First-principles data

With r2SCAN+rVV10 with independent particles and HSE06's gap, we obtain for Cs<sub>2</sub>SeCl<sub>6</sub> (#225) an electronic permittivity by independent particles of 4.24, a Abbe number of 10.9, a spread of the onset of absorption between polarisations of 0.00 eV and an absorption coefficient at 589 nm of 0.00 per μm.

With r2SCAN, averaged at 300 K, we obtain for Tl<sub>4</sub>V<sub>2</sub>O<sub>7</sub> (#166) a mean hole mass of 0.68 mₑ.

With HSE, we obtain for Sn<sub>2</sub>ClF<sub>3</sub> (#63) a computed least direct gap of 3.76 eV.

Calculations on La2MgO4 (Cmce) with r2SCAN+rVV10 yield an electron effective mass of 0.90 m_e.

With GGA-PBEsol, we obtain for LiBCl<sub>4</sub> (#82) a density of 1.91 g/cm³.

Calculations on Nb<sub>2</sub>AlB<sub>2</sub> (#127) with r²SCAN yield a formation energy of -0.57 eV/atom.

Calculations on Zn<sub>2</sub>GeO<sub>4</sub> (#55) with r²SCAN yield a volume of 10.2 Å³/atom. Measurements on Zn2GeO4 (R-3) find a volume of 13.41 Å³/atom (diffraction).

With r2SCAN+rVV10, we obtain for CaAu<sub>4</sub>Zn<sub>2</sub> (#139) a density of 12.67 g/cm³, an energy above competing phases of -9 meV/atom, a cohesive energy of 3.46 eV/atom and a states at Fermi level of 0.29 per eV per atom.

Calculations on SrFeAsH (#129) with r²SCAN yield a volume of 18.1 Å³/atom.

Calculations on SrS3 (P-421m) with HSE yield a computed band gap of 2.57 eV.

Calculations on HoAg2BiTe4 (Pm) with r²SCAN yield a density of 7.10 g/cm³ and an energy above competing phases of 10 meV/atom.

With r²SCAN, we obtain for LuInF<sub>6</sub> (#148) a volume of 17.7 Å³/atom.

Calculations on PdBi (#194) with r2SCAN+rVV10 yield a highest plasma frequency of any direction of 7.37 eV and a difference between the highest and the lowest plasma frequency of 0.52 eV.

Calculations on NaCuSb2S4 (Pmn21) with r2SCAN+rVV10 yield a volume of 23.2 Å³/atom.

With r²SCAN, we obtain for BaAc<sub>3</sub> (#139) a volume of 48.5 Å³/atom.

With DD-r2SCANH with spin-orbit coupling, we obtain for Ba<sub>2</sub>SrNbO<sub>5</sub>(OH) (#1) a computed band gap of 6.27 eV.

With r²SCAN, we obtain for CaPbLaF<sub>7</sub> (#44) a volume of 14.2 Å³/atom.

Calculations on TmNiSn (Pnma) with r²SCAN yield a mean linear thermal expansion at 300 K in the full quasi-harmonic approximation by r2SCAN of 13.0 10⁻⁶/K and a share of the positive part of the expansion at 300 K that modes with a negative Grüneisen parameter cancel, by r2SCAN of 0.0 %.

Calculations on CaAu<sub>5</sub> (#216) with r²SCAN yield a resistivity at 300 K of 31.1 μΩ cm.

With r2SCAN+rVV10, we obtain for Li<sub>2</sub>B<sub>2</sub>C (#8) a density of 1.69 g/cm³, a cohesive energy of 4.97 eV/atom and a states at Fermi level of 0.104 per eV per atom.

Calculations on Li3NbOCl5 (Cmmm) with r2SCAN, of the electrons alone yield a birefringence of 0.300 and a refractive index of 1.953.

Calculations on Ni<sub>5</sub>Be<sub>2</sub>H<sub>2</sub> (#119) with r²SCAN (remark: the magnetic order is undecided) yield a magnetic moment of 0.00 μB/atom.

Calculations on Rb<sub>2</sub>Au<sub>3</sub>GeAs (#160) with r2SCAN+rVV10 yield a computed band gap of 0.00 eV.

Calculations on Li<sub>3</sub>TaO<sub>4</sub> (#12) with DD-r2SCANH with spin-orbit coupling yield a computed band gap of 6.40 eV. Experimentally, Li3TaO4 (alloy, Fm-3m) has a band gap of 4.65 eV.

Calculations on RbKCu2H4 (C2) (temperature: 600, bands: hse06, doping: 21) with Boltzmann transport at a constant relaxation time (r2SCAN's bands fitted to HSE06's, with spin-orbit coupling) yield a Seebeck coefficient with 10²¹ holes per cm³ at 600 K from the bands alone of 151 μV/K, a conductivity mass with 10²¹ holes per cm³ at 600 K of 1.56 mₑ, a complexity factor with 10²¹ holes per cm³ at 600 K of 2.8, a peak power factor with holes at 600 K for 10 fs of 41.0 μW/(cm K²), a peak power factor with holes at 600 K for 10 fs along the best axis of 110.3 μW/(cm K²) and a ratio of the best axis's peak power factor with holes at 600 K to the worst axis's at that doping of 21.9.

Calculations on La<sub>3</sub>Ir<sub>4</sub>Ge<sub>16</sub> (#139) with r²SCAN yield a formation energy of -0.44 eV/atom.

Calculations on TlAu(SeO<sub>4</sub>)<sub>2</sub> (#12) with r²SCAN yield a volume of 15.6 Å³/atom.

Calculations on KIBr<sub>4</sub> (#140) with DD-r2SCANH with spin-orbit coupling yield a computed band gap of 2.92 eV.

With r2SCAN, at 300 K with vibrations, we obtain for RbTaMoO6 (P41) a volume at 300 K with vibrations by r2SCAN of 15.76 Å³ per atom.

With r²SCAN, we obtain for Na<sub>2</sub>Ca<sub>5</sub>I<sub>12</sub> (#12) a lattice thermal conductivity in its best direction at 300 K by the Boltzmann equation in r2SCAN of 1.38 W/(m K), a free path beyond which half of the heat is carried at 300 K by the Boltzmann equation in r2SCAN of 13.2 nm, a mean lattice thermal conductivity with one isotope of each element at 300 K by the Boltzmann equation in r2SCAN of 0.86 W/(m K) and a share of the heat-carrying phonons' scattering that is by four-phonon collisions at 300 K by the Boltzmann equation in r2SCAN of 20 %.

With r²SCAN, we obtain for TiMoB<sub>4</sub> (#191) a magnetic moment of 0.00 μB/atom.

Calculations on Ni<sub>5</sub>InGe (#123) with r²SCAN yield a formation energy of -0.09 eV/atom.